DFT results

ordered W0.5Mo0.5N (P63/mmc), ε_biax = +0.75% in the (0001) plane | DFT-PBE | density of states within about 0.2 eV of the Fermi level 0.369 states/eV per atom | energy relative to the unstrained cell 2.614 meV/atom | mean in-plane stress, positive in tension 5.177 GPa
InHf5N6 (C2/m) | DFT (LDA) (remark: doubtful: it includes the strain energy of another functional's geometry) | energy of formation -1.92 eV per atom
ordered CuGa0.5In0.5Se2 (I-4), ε_biax = +1.2% in the (001) plane | DFT-PBEsol | volume 22.9 Å³ per atom
C14 Fe2Sc, ε_biax = -1% in the (0001) plane | PET-OMat-S (machine-learned potential) | volume 13.8 Å³ per atom [measured: unstrained Fe2Sc (Fd-3m): volume 14.53 Å³/atom (diffraction)]
cubic ZrBaO3 (Pm-3m), uniaxial strain ε = +2.4% along [111] | DFT-PBEsol | volume 14.9 Å³ per atom [measured: unstrained ZrBaO3 (Pm-3m): volume 14.73 Å³/atom (diffraction)]
Ni5Ba5Sb (P-6m2) | DFT-PBE | calculated gap between filled and empty bands at the mesh's k-points, which can be wider than the band gap (0 if under 0.1 eV) 0.00 eV
Cu3Sr2O4Br2 (I4/mmm) | DFT-r2SCAN | net moment 0.09 μB per atom
NbScCa2O6 (P4/mmm), with the lattice vectors of Sr2ScNbO6 | DFT-PBEsol (remark: doubtful) | hole mass (harmonic mean over directions) 1.357 m_e
ordered Sn0.375Ge0.625S0.5Se0.5, free-standing 2D crystal, in-plane strain: +2%, biaxial | DFT (LDA) | mean electron mass 0.19 electron masses
ordered Hf0.5Ti0.5VO4 (Cmm2), uniaxial strain ε = -2.4% along [100] | MACE-MPA-0 (machine-learned potential) | volume 10.9 Å³ per atom
AuIn4 (Ccce), +0.75% biaxial strain in the (001) plane | DFT-PBE | lattice constant a 6.475 Å | lattice constant b 12.48 Å | lattice constant c 6.491 Å | density 8.309 g/cm³ | mean distance to the nearest neighbour 2.904 Å | shortest distance from Au to its first shell of neighbours 2.904 Å
ordered Hf0.25Zr0.75O2 (Cmmm), with the lattice vectors of HfTi3O8 | DFT-PBEsol | mean distance to the nearest neighbour 1.979 Å | mean distance from the Zr site to its 6 nearest neighbours 1.993 Å
wurtzite MgTe, biaxially strained by +1% in the (0001) plane, cell otherwise fixed | DFT-PBE | mean distance to the nearest neighbour 2.837 Å | shortest distance from Mg to its first shell of neighbours 2.837 Å | longest distance from Mg to its first shell of neighbours 2.838 Å
AlNbO4 (P-4m2) | MS2 (remark: doubtful) | hole mass (harmonic mean over directions) 1.046 m_e
ZrSi2O6 (C222) | DFT-PBE (remark: doubtful) | hole mass (harmonic mean over directions) 1.984 m_e
NiPtSi2 (Pmn21), uniaxial strain ε = +2.4% along [100] | DFT-PBEsol | volume 13.5 Å³ per atom
vacancy-ordered double perovskite Rb2SnBr6 (Fm-3m), +3% biaxial strain in the (110) plane | DFT-PBEsol | calculated band gap 1.16 eV
Mo2Nb3WC3 (P3m1) | PET-OMat-S (machine-learned potential) | lowest optical phonon at the zone centre (negative if imaginary) 55.76 cm⁻¹
CrReO4 (Immm), uniaxial strain ε = +2.25% along [001] | DFT-PBEsol | density of states within about 0.4 eV of the Fermi level 0.327 states/eV per atom | spin polarisation near the Fermi level -9.54 % | largest spin moment on one atom 2.746 μB [measured: unstrained CrReO4 (C2/m): ordered moment 1.91 μB (for Cr, 2 K, neutron powder diffraction)]
Sb2STe2 (P3m1), biaxially strained by -3.6% in the (0001) plane, cell otherwise fixed | PET-MAD-S 1.6+D3(BJ) (machine-learned potential) | energy relative to the unstrained cell 24.73 meV/atom | mean in-plane stress, positive in tension -3.980 GPa
PbSe (Fm-3m), with the lattice vectors of PbS | DFT-r2SCAN | calculated smallest direct gap 0.298 eV [measured: unstrained PbSe (rocksalt, Fm-3m): smallest direct gap 0.29 eV (300 K)]
Pb2Lu (I4/mmm) | WC | density of states within about 0.2 eV of the Fermi level 0.881 states/eV per atom
Sc2PBr (P4/mmm), at 4 GPa | PET-MAD-S 1.6 (machine-learned potential) | lowest optical phonon at the zone centre (negative if imaginary) 65.28 cm⁻¹
ordered Cd0.25Hg0.75S0.25Te0.75 (Pmm2), uniaxial strain ε = +2.25% along [100] | PET-OMAD-S (machine-learned potential) | energy relative to the unstrained cell 1.762 meV/atom | uniaxial stress, positive in tension 0.794 GPa